Calculated properties

DFT-PBEsol gives InLiO in P4/mmm (at 5 GPa) a unit-cell parameter a of 2.910 Å, a cell parameter along the c axis of 4.413 Å, a D_calc of 6.119 g/cc, a mean nearest-neighbor separation of 2.108 Å, a min. In–1NN distance of 2.207 Å and a longest In bond length in the first coordination shell of 2.207 Å. DFT-PBEsol gives Sb2S2Te in I4/mmm, No. 139 (at 4 GPa) a unit-cell parameter a of 4.383 Å, a cell parameter along the c axis of 12.06 Å, a D_calc of 6.238 g/cc, a mean nearest-neighbor separation of 2.787 Å, a min. Sb–1NN distance of 2.613 Å and a longest Sb bond length in the first coordination shell of 2.613 Å. DFT-PBEsol predicts that Zn6SeS2Te3 in P31m, No. 157 (-0.8% biaxial strain in the (0001) plane) has a unit-cell parameter a of 6.989 Å, a cell parameter along the c axis of 6.721 Å, a D_calc of 5.363 g/cc, a mean nearest-neighbor separation of 2.411 Å, a min. Zn–1NN distance of 2.313 Å and a longest Zn bond length in the first coordination shell of 2.626 Å. DFT (r2SCAN) gives NbZr3O8 in I4/mmm, No. 139 (at 1.5 GPa) a unit-cell parameter a of 5.053 Å, a cell parameter along the c axis of 10.10 Å, a D_calc of 6.367 g/cc, a mean nearest-neighbor separation of 2.175 Å, a min. O–1NN distance of 2.169 Å and a longest O bond length in the first coordination shell of 2.195 Å. DFT-PBE gives NbZr2O6 in P-3m1 a unit-cell parameter a of 3.593 Å, a cell parameter along the c axis of 8.798 Å, a D_calc of 6.271 g/cc, a mean nearest-neighbor separation of 2.183 Å, a min. Zr–1NN distance of 2.206 Å and a longest Zr bond length in the first coordination shell of 2.234 Å. r2SCAN+rVV10 gives Sn2BiTaO6 in Pmm2, No. 25 a unit-cell parameter a of 3.854 Å, a lattice parameter b of 7.940 Å, a cell parameter along the c axis of 5.255 Å, a D_calc of 7.469 g/cc and a mean nearest-neighbor separation of 2.057 Å. DFT-PBE predicts that SnGe in I-4m2 (-1% biaxial strain in the (110) plane) has a unit-cell parameter a of 5.543 Å, a cell parameter along the c axis of 3.050 Å, a D_calc of 6.783 g/cc, a mean nearest-neighbor separation of 2.874 Å, a min. Ge–1NN distance of 2.874 Å and a longest Ge bond length in the first coordination shell of 3.050 Å. DFT-PBE gives TiWSi4 in Amm2, No. 38 a unit-cell parameter a of 3.894 Å, a lattice parameter b of 3.381 Å, a cell parameter along the c axis of 12.91 Å, a D_calc of 6.721 g/cc, a mean nearest-neighbor separation of 2.569 Å and a min. Ti–1NN distance of 2.634 Å. DFT-PBEsol predicts that Mg2PdZn in P4/mmm, No. 123 (-0.5% uniaxial strain along [001]) has a unit-cell parameter a of 3.214 Å, a cell parameter along the c axis of 6.302 Å, a D_calc of 5.620 g/cc, a mean nearest-neighbor separation of 2.743 Å, a min. Pd–1NN distance of 2.719 Å and a longest Pd bond length in the first coordination shell of 2.719 Å. DFT (r2SCAN) gives Pb3ZrSn2O9 in Pmm2 (+0.5% biaxial strain in the (001) plane) a unit-cell parameter a of 4.128 Å, a lattice parameter b of 12.34 Å, a cell parameter along the c axis of 4.155 Å, a D_calc of 8.587 g/cc, a mean nearest-neighbor separation of 2.136 Å and a min. O–1NN distance of 1.975 Å. DFT-PBEsol gives aktashite (Cu6Hg3As4S12) (-1% uniaxial strain along [0001]) a unit-cell parameter a of 13.67 Å, a cell parameter along the c axis of 9.156 Å, a D_calc of 5.606 g/cc, a mean nearest-neighbor separation of 2.296 Å, a min. S–1NN distance of 2.236 Å and a longest S bond length in the first coordination shell of 2.565 Å. In experiments on unstrained Cu6Hg3As4S12 (R3), a = 13.75, c = 9.36 Å (diffraction). In experiments on unstrained Cu6Hg3As4S12 (aktashite, R3), the density is 5.5 g/cm³. DFT-PBEsol predicts that CuAlAsCl in R3m, No. 160 (+2.4% biaxial strain in the (0001) plane) has a unit-cell parameter a of 4.049 Å, a cell parameter along the c axis of 18.57 Å, a D_calc of 3.796 g/cc, a mean nearest-neighbor separation of 2.325 Å, a min. Al–1NN distance of 2.346 Å and a longest Al bond length in the first coordination shell of 2.431 Å. DFT (r2SCAN) predicts that TiCoNi2Al2 in Amm2, No. 38 has a unit-cell parameter a of 4.058 Å, a lattice parameter b of 4.049 Å, a cell parameter along the c axis of 9.006 Å, a D_calc of 6.242 g/cc, a mean nearest-neighbor separation of 2.419 Å and a min. Ti–1NN distance of 2.455 Å. DFT (r2SCAN) gives PtZnSeTe in P4/mmm, No. 123 (+2.4% uniaxial strain along [110]) a unit-cell parameter a of 3.899 Å, a cell parameter along the c axis of 5.428 Å, a D_calc of 9.400 g/cc, a mean nearest-neighbor separation of 2.714 Å, a min. Zn–1NN distance of 2.714 Å and a longest Zn bond length in the first coordination shell of 2.799 Å. PBE+U predicts that FeZn2O3 in C2/c, No. 15 has a unit-cell parameter a of 5.353 Å, a lattice parameter b of 9.270 Å, a cell parameter along the c axis of 5.346 Å and a lattice parameter β (conventional cell) of 110.5 deg. DFT-PBEsol gives TiO2-II in Pbcn, No. 60 (-0.5% biaxial strain in the (001) plane) a unit-cell parameter a of 4.515 Å, a lattice parameter b of 5.473 Å, a cell parameter along the c axis of 4.908 Å, a D_calc of 4.374 g/cc, a mean nearest-neighbor separation of 1.870 Å and a min. O–1NN distance of 1.870 Å. As measured, TiO2 (Pbcn) has a = 4.531, b = 5.501, c = 4.906 Å (powder, on the paper's own axes). As measured, unstrained TiO2 (srilankite, Pbcn) has a density of 4.39 g/cm³. DFT (r2SCAN) predicts that Ba2TiTaO6 in P4/mmm, No. 123 has a unit-cell parameter a of 4.052 Å, a cell parameter along the c axis of 8.122 Å, a D_calc of 7.465 g/cc, a mean nearest-neighbor separation of 2.173 Å, a min. O–1NN distance of 2.005 Å and a longest O bond length in the first coordination shell of 2.056 Å. DFT-PBEsol gives monoclinic WO3 in P21/c a unit-cell parameter a of 7.619 Å, a lattice parameter b of 7.500 Å, a cell parameter along the c axis of 7.699 Å, a D_calc of 7.002 g/cc, a mean nearest-neighbor separation of 1.809 Å and a lattice parameter β (conventional cell) of 90.37 deg. In experiments on WO3 (P21/c), a = 7.297, b = 7.528, c = 7.68 Å (monoclinic, powder, P21/n setting, XRD Rietveld refinement, on the paper's own axes) and the density is 7.2 g/cm³ (monoclinic). DFT-PBEsol gives Na2TiMoO6 in R3, No. 146 (+3% biaxial strain in the (0001) plane) a unit-cell parameter a of 5.556 Å, a cell parameter along the c axis of 13.19 Å, a D_calc of 4.037 g/cc, a mean nearest-neighbor separation of 1.965 Å, a min. Na–1NN distance of 2.514 Å and a longest Na bond length in the first coordination shell of 2.570 Å. DFT-PBEsol gives MnO2 in Pnnm, No. 58 a unit-cell parameter a of 4.336 Å, a lattice parameter b of 4.412 Å, a cell parameter along the c axis of 2.832 Å, a D_calc of 5.329 g/cc, a mean nearest-neighbor separation of 1.867 Å and a min. O–1NN distance of 1.867 Å. Experimentally, MnO2 (pyrolusite (beta, rutile type), P42/mnm) has a density of 5 g/cm³ (approximate value). PBE+U predicts that Ca3SmMn4O12 in Pm, No. 6 has a unit-cell parameter a of 5.362 Å, a lattice parameter b of 7.612 Å, a cell parameter along the c axis of 5.452 Å and a lattice parameter β (conventional cell) of 90.10 deg. DFT-PBEsol gives CaCd2P2 in P-3m1, No. 164 (+1.6% uniaxial strain along [11-20]) a unit-cell parameter a of 4.255 Å, a cell parameter along the c axis of 6.903 Å, a D_calc of 4.964 g/cc, a mean nearest-neighbor separation of 2.671 Å, a min. Cd–1NN distance of 2.602 Å and a longest Cd bond length in the first coordination shell of 3.131 Å. When unstrained CaCd2P2 (CaAl2Si2 type, P-3m1) is measured, the density is 4.87 g/cm³ (X-ray density, X-ray diffraction). When unstrained CaCd2P2 (P-3m1) is measured, a = 4.277, c = 7.031 Å (diffraction). DFT (r2SCAN) predicts that Pb2ZrHfO6 in R3m (-0.8% uniaxial strain along [0001]) has a unit-cell parameter a of 5.879 Å, a cell parameter along the c axis of 14.46 Å, a D_calc of 8.981 g/cc, a mean nearest-neighbor separation of 2.111 Å and an average transverse strain of 0.191 %. rVV10 gives Al2B2N3As in Pmm2, No. 25 (at 4 GPa) a unit-cell parameter a of 3.020 Å, a lattice parameter b of 6.415 Å, a cell parameter along the c axis of 5.306 Å, a D_calc of 3.110 g/cc, a mean nearest-neighbor separation of 1.689 Å and a min. As–1NN distance of 1.915 Å.